{"formula": "NaCl-type barium monotelluride", "xc": "HSE06@PBE", "calculated band-gap energy [eV]": 2.30}
{"formula": "Cd2HgS3", "sg": "P3m1", "case": "neutral Cd vacancy (site 1 of 4), 36-atom cell", "xc": "DFT-PBEsol", "mean outward displacement of first-shell atoms from the defect site [Å]": -0.125, "maximum atomic displacement in the host lattice [Å]": 0.233}
{"formula": "TiTaSi4", "sg": "Amm2", "xc": "rev-vdW-DF2", "DOS within ~0.4 eV of EF [states/eV per atom]": 0.422}
{"formula": "RuAl2(110)", "sg": "I4/mmm", "case": "8.8-Å-thick slab", "xc": "SCAN", "workfunction [eV]": 4.54}
{"formula": "SiGe", "sg": "Imm2", "case": "(100) surface, 7.9 Å film, hydrogen-capped", "xc": "GLLB-SC", "calculated band-gap energy [eV]": 1.87, "experimental value": "Si0.5Ge0.5 (alloy, amorphous): optical gap 1.45 eV (film, hydrogenated a-Si,Ge:H, about 50 at.% Ge, glow discharge, Tauc plot)"}
{"formula": "HfZr2N3", "sg": "I4/mmm", "case": "(110) surface, 9.2 Å film", "xc": "DFT (LDA)", "workfunction [eV]": 2.36}
{"formula": "Li2AuGa(110)", "sg": "F-43m", "case": "6.5-Å-thick slab", "xc": "PBE+rVV10L", "workfunction [eV]": 3.79}
{"formula": "plumbous bromide", "sg": "Cmce", "case": "2D sheet, number of layers: 3", "xc": "DFT (LDA)", "electron affinity [eV]": 4.53}
{"formula": "ZnTe", "sg": "P6422", "xc": "MACE-MPA-0 (machine-learned potential)", "average volume per atom [Å³/atom]": 26.6, "experimental value": "ZnTe (F-43m): volume 28.22 Å³/atom (diffraction)"}
{"formula": "L10 NiFe(110)", "case": "10.5-Å-thick slab", "xc": "DFT-PBE", "net spin moment [μ_B/atom]": 1.68}
{"formula": "Bi2PCl2I", "sg": "Pmn21", "case": "sheet, 1 layer", "xc": "PBE+D3(BJ)", "E_vac − E_VBM [eV]": 5.12}
{"formula": "Li2ZnSi3(11-20)", "sg": "P3m1", "case": "4.1-Å-thick slab", "xc": "optB86b-vdW", "E_vac − E_VBM [eV]": 3.90}
{"formula": "Ga2AsBi", "sg": "C222", "case": "Va_Bi^{0}, biaxially strained by -1.5% in the (110) plane (ordered-cell indices), supercell of 32 atoms, chemical potentials of the pure elements", "xc": "PBE+D3(BJ)", "remark": "doubtful: it includes the strain energy of another functional's geometry", "formation energy E_f [eV]": 1.52}
{"formula": "BaN2", "sg": "C2/c", "case": "(010) surface, 8.7 Å film", "xc": "DFT-r2SCAN", "workfunction [eV]": 1.59}
{"formula": "HgZn3S4", "sg": "P3m1", "xc": "DFT-PBEsol", "unit-cell edge length a [Å]": 3.858, "lattice parameter c [Å]": 12.83, "ρ [g/cm^3]": 5.272, "mean nearest-neighbour distance [Å]": 2.344, "minimum atomic pair distance r_min [Å]": 2.309}
{"formula": "NaScPd2", "sg": "P4/mmm", "xc": "DFT-PBE", "DOS within ~0.2 eV of EF [states/eV per atom]": 0.356, "mean carrier speed at the Fermi energy [10⁵ m/s]": 5.527, "Voigt–Reuss–Hill shear modulus [GPa]": 21.97, "Young's modulus (Voigt–Reuss–Hill average) [GPa]": 57.44, "C11 [GPa]": 76.01, "C12 [GPa]": 43.36}